DFT results

DFT (PBE) run on trigonal CuRb2SbCl6 [P-3m1] finished: electron effective mass = 0.62 m_0
PET-OMat-S+D3(BJ) (machine-learned potential) run on rhombohedral scandium trichloride [R-3], (0001) in-plane biaxial strain of +4.5%, no out-of-plane cell relaxation finished: ΔE vs. the undeformed cell = 18.20 meV per atom, average in-plane stress (σxx + σyy)/2 (tensile > 0) = 2.319 GPa
GFN1-xTB (tight binding) run on NbMoS2Se2 [P-6m2], -3% biaxial strain in the (0001) plane (remark: doubtful: it relaxed to a cell whose proportions differ from the given one's by over 8%) finished: electronic density of states near the Fermi level (within about 0.2 eV) = 0.867 states/eV per atom, ΔE vs. the undeformed cell = 15.36 meV per atom, average in-plane stress (σxx + σyy)/2 (tensile > 0) = -4.885 GPa
GW (G0W0@PBE) run on orthorhombic Ge2SSe [Pmn2_1], (010) in-plane biaxial strain of +2.4%, no out-of-plane cell relaxation finished: theoretical VBM–CBM gap = 1.5 eV [expt.: unstrained Ge2SSe (alloy, Pnma): band gap = 1.38 eV (polarised absorption and photoreflectance)]
DFT (LDA) run on cubic Ga2Au [Fm-3m] finished: cell volume per atom = 18 Å³/atom [expt.: volume = 18.57 Å³/atom (diffraction)]
PET-MAD-S 1.6 (machine-learned potential) run on BiPd [P21/c] finished: energy relative to the Cmc21 phase = -3.46 meV per atom
PW91 run on rhombohedral Sn3HfS8 [R-3m] finished: cell volume per atom = 25 Å³/atom
DFT (PBE) run on cubic NiLi6Cl8 [Fm-3m] finished: formation energy from the elements = -1.6 eV/atom
MACE-MPA-0 (machine-learned potential) run on trigonal Al2CuRh2 [P3m1] finished: cell volume per atom = 15 Å³/atom
DFT (PBE) run on cubic Sc4ZnCdO8 [F-43m] finished: calculated density = 4.483 g/cm^3, average nearest-neighbor distance = 2.104 angstrom, a = 8.961 angstrom, Sc-site bond length averaged over the 6 nearest neighbours = 2.133 angstrom
DFT (PBEsol) run on HfZrO4 [Pmmn], +1.6% uniaxial strain along [100], other dimensions held finished: theoretical smallest direct gap = 4.098 eV
DFT (PBE) run on SrMgSeTe [R3m] finished: theoretical VBM–CBM gap = 1.8 eV